* 4H-SiC [P63mc], started as P63mc: GGA-PBE calculated bandgap energy 2.23 eV [expt.: band gap = 3.23 eV (4H, approximate)]
* Hg1 O14 P4 V2 [P-1], -3% (010) biaxial strain: r2SCANh total magnetic moment per atom 0.19 μB per atom
* brannerite-type ZnV2O6, -2.4% [010] uniaxial strain: r²SCAN cell parameter a 9.373 Å, cell length b 3.413 Å, lattice constant c 6.686 Å, theoretical density 4.411 g/cc, average nearest-neighbor distance 1.743 Å, shortest V nearest-neighbour distance 1.675 Å [expt.: ZnV2O6 (C2/m): a = 9.245, b = 3.528, c = 6.573 Å (powder XRD, on the paper's own axes); unstrained ZnV2O6 (C2): density = 4350 kg/m³]
* stannite-type Cu2CdSnS4: PBE+D3(BJ) mean atomic volume 21.2 Å^3/atom
* Cr1 N1 [I4/mmm], +1.5% shear, axes [110] and [001]: GGA-PBE (remark: doubtful) DOS within ~0.4 eV of E_F 0.503 states/eV per atom
* Cr1 N4 Nb2 Ti1 [P2/m], lattice parameters set to Hf2TiCrN4 values: GGA-PBE total magnetic moment per atom 0.00 μB per atom
* S1 Se1 Zr1, two-dimensional (2D) nanosheet: r²SCAN average nearest-neighbor distance 2.612 Å, geometric thickness (center to center of the outermost atoms) 2.994 Å, cell parameter a 3.750 Å, average distance from the Zr site to its 6 nearest neighbors 2.634 Å
* In1 N6 Sc5 [Cmmm]: MACE-MPA-0 (machine-learned potential) modulus of rigidity (Hill average) 143.9 GPa, Young's modulus (Voigt–Reuss–Hill average) 343.6 GPa
* Al3 Hf3 Nb2 [P63/mcm]: GGA-PBEsol mean atomic volume 18.4 Å^3/atom
* cubic SrSnO3 [Pm-3m], under 5 GPa: rigid-ion Morse (force field) mean atomic volume 13.1 Å^3/atom [expt.: SrSnO3 (Pnma) at ambient pressure: volume = 13.13 Å³/atom (diffraction)]
* Ge1 Ni6 Pt2 Si7 [Pm]: SevenNet-0 (machine-learned potential) lowest zone-center optical phonon frequency (negative if imaginary) 46.82 cm⁻¹
* C5 Nb4 Ti4 [Cm], +3.6% (001) biaxial strain: GGA-PBEsol calculated bandgap energy 0.00 eV
* Ca2 O5 Sc2 [Ima2]: GGA-PBE lowest zone-center optical phonon frequency (negative if imaginary) -102.3 cm⁻¹
* Ag2 Cu3 Ni1 Sn2 [Pm], +3% [001] uniaxial strain: LDA (VWN) calculated bandgap energy 0.00 eV
* P2 Si1 Zn1 [R3m]: PET-OMat-S (machine-learned potential) E_f -0.21 eV atom⁻¹ [expt.: P2 Si1 Zn1 (I-42d): formation enthalpy = -123.9 kJ/mol]
* stannite Cu2HgSnS4: WC mean atomic volume 21.2 Å^3/atom
* sinoite (Si2N2O), +2.4% biaxial strain in (010), no Poisson relaxation: mBJ CBM effective mass 0.47 m0
* MgSn5O6 [Pm], at 7.5 GPa: PBE+D3(BJ) (remark: doubtful: the gap is so narrow that the bands may be inverted) CBM effective mass 0.46 m0
* P2 Te3 [Pnma], -1% (100) biaxial strain: PET-OMAD-S+D3(BJ) (machine-learned potential) mean atomic volume 23.4 Å^3/atom
* Ba1 Bi1 Fe1 O6 Sr1 [F-43m], +1.2% (001) biaxial strain: GGA-PBEsol (remark: not the ground state) max. atomic spin moment m_s 2.481 μ_B, total energy per atom referenced to zero strain 3.131 meV/atom, ⟨σ_∥⟩ (tension positive) 3.275 GPa
* Se6 Sn1 Ti1 Zr1, two-dimensional (2D) nanosheet: LAK IP 6.07 eV
* Nb1 O6 Pb2 Zr1 [R3m]: GGA-PBEsol theoretical density 8.333 g/cc, average nearest-neighbor distance 2.130 Å, cell parameter a 5.777 Å, lattice constant c 14.37 Å, d_min(Pb–any atom) 2.577 Å
* Bi2 Ge1 Te4, two-dimensional (2D) nanosheet: GGA-PBE conduction band minimum below the vacuum level 4.25 eV
* Ni1 Pt1 Se2 [R3m]: DFT-LDA DOS within ~0.2 eV of E_F 0.546 states/eV per atom, average Fermi velocity 5.845 10⁵ m/s